How well do first-principles methods describe CaCo2P2 (I4/mmm)?

Lattice constant a: calculated: PBE 3.853 Å; r²SCAN 3.841 Å; PBEsol 3.8 Å | expt.: 3.858 Å
Lattice constant c: calculated: PBE 9.578 Å; PBEsol 9.422 Å; r²SCAN 9.517 Å | expt.: 9.555 Å (2 K, neutron powder diffraction); 9.596 Å (270 K, neutron powder diffraction); 9.593 Å